Simulation summary

CuGaTeS in I2$_{1}$2$_{1}$2$_{1}$, temperature: 300 by r2SCAN+rVV10 → c-axis κ$_{lat}$ at 300 K from first-principles Boltzmann transport (r²SCAN) 5.46 W m-1 K-1
Na6Hf2O7 in C2/c, temperature: 300 by r²SCAN → c-axis κ$_{lat}$ at 300 K from first-principles Boltzmann transport (r²SCAN) 2.84 W m-1 K-1
ordered MgTe$_{0.25}$Se$_{0.5}$S$_{0.25}$ in Pmn2$_{1}$, temperature: 300 by r²SCAN → c-axis κ$_{lat}$ at 300 K from first-principles Boltzmann transport (r²SCAN) 8.63 W m-1 K-1
SrIn$_{2}$P$_{2}$ in P6$_{3}$/mmc by r²SCAN → c-axis κ$_{lat}$ at 300 K from first-principles Boltzmann transport (r²SCAN) 5.32 W m-1 K-1
AgCuHgSiS$_{4}$ in I-4, temperature: 300 by r2SCAN+rVV10 → c-axis κ$_{lat}$ at 300 K from first-principles Boltzmann transport (r²SCAN) 0.42 W m-1 K-1
CdAlSbSe in I212121, temperature: 300 by r2SCAN+rVV10 → c-axis κ$_{lat}$ at 300 K from first-principles Boltzmann transport (r²SCAN) 1.71 W m-1 K-1
CuAl$_{2}$Se$_{3}$I in P1, temperature: 300 by r²SCAN → c-axis κ$_{lat}$ at 300 K from first-principles Boltzmann transport (r²SCAN) 1.61 W m-1 K-1
ordered Cd$_{0.8}$Zn$_{0.2}$Se in I-4, temperature: 300 by r²SCAN → c-axis κ$_{lat}$ at 300 K from first-principles Boltzmann transport (r²SCAN) 4.63 W m-1 K-1
ordered Mg$_{0.5}$Cd$_{0.5}$Se$_{0.5}$S$_{0.5}$ in Pna2$_{1}$, temperature: 300 by r²SCAN → c-axis κ$_{lat}$ at 300 K from first-principles Boltzmann transport (r²SCAN) 5.62 W m-1 K-1
theta-Al$_{2}$O$_{3}$ in C2/m, temperature: 300, grain: 20 by r²SCAN → c-axis κ$_{lat}$ at 300 K from first-principles Boltzmann transport (r²SCAN) 34.90 W m-1 K-1 [experimental value: Al2O3 (sapphire, R-3c): thermal conductivity 0.42 W/(cm K) (single crystal, along c)]
AgZnInTe3 in C222, temperature: 300 by r²SCAN → c-axis κ$_{lat}$ at 300 K from first-principles Boltzmann transport (r²SCAN) 2.31 W m-1 K-1
K$_{2}$PtS$_{2}$ in Immm, temperature: 300 by r2SCAN+rVV10 → c-axis κ$_{lat}$ at 300 K from first-principles Boltzmann transport (r²SCAN) 2.19 W m-1 K-1
Ga4GeSb2Se in I-4, temperature: 300 by r²SCAN → c-axis κ$_{lat}$ at 300 K from first-principles Boltzmann transport (r²SCAN) 8.91 W m-1 K-1
CdGaON in Pmn21, temperature: 300 by r²SCAN → c-axis κ$_{lat}$ at 300 K from first-principles Boltzmann transport (r²SCAN) 22.25 W m-1 K-1
ZnIn2Te4 in I-4 by r²SCAN → c-axis κ$_{lat}$ at 300 K from first-principles Boltzmann transport (r²SCAN) 3.66 W m-1 K-1 [experimental value: thermal conductivity 2.1 W/(m K) (300 K)]
Er$_{2}$O$_{2}$Te in C2/c, temperature: 300 by r²SCAN → c-axis κ$_{lat}$ at 300 K from first-principles Boltzmann transport (r²SCAN) 7.18 W m-1 K-1